1. BaPt₂Al₂ (I4/mmm, #139): optPBE-vdW heat of formation -1.00 eV per atom
2. KNbS2 (P-6m2): HSE03 theoretical energy band gap 1.17 eV
3. Ti4Al3Ag (I4/mmm): r2SCAN heat of formation -0.32 eV per atom
4. Ta₃WCN₃ (Pm, #6): PET-OMAD-S (machine-learned potential) V/N 10.6 Å3/atom
5. 3R-CuInO₂: PET-OMAD-S (machine-learned potential) elastic-constant Debye temperature T_D 316.9 K
6. AlB2-type YSi₂: rev-vdW-DF2 V/N 19.0 Å3/atom; vs experimental value: volume 17.71 Å³/atom (diffraction)
7. Hf₃TaO (Pm3̄m, #221), +4.5% strain along [110], no Poisson relaxation: PBEsol mean density of states in a window of roughly ±0.2 eV centred on E_F 0.571 states/eV per atom, energy relative to the unstrained structure 28.92 meV/atom, applied uniaxial stress (σ > 0 for tension) 11.41 GPa
8. BeGeN₂ (I4̄2d, #122), biaxially strained by +0.8% in the (001) plane: r2SCAN unit cell dimension a 4.216 Å, c 8.386 Å, volumetric mass density 4.887 g/cm3, mean nearest-neighbor separation 1.802 Å, distance from nitrogen to the closest atom in its first coordination shell 1.781 Å, longest N bond length in the first coordination shell 1.865 Å
9. SnBrI₃ (P2₁, #4), at a pressure of 1 GPa: rVV10 (remark: without LO-TO splitting) highest Γ-point phonon frequency 236 1/cm
10. VPt₂S₅Se (P3m1, #156): rVV10 V/N 19.6 Å3/atom
11. CaPtPb₂O₆ (Cmmm, #65), at a pressure of 5 GPa: PBEsol softest optical mode frequency at q = 0 (negative if unstable) 70.41 1/cm
12. InGa₄As₂Sb₃ (Imm2, #44): LDA theoretical energy band gap 0.00 eV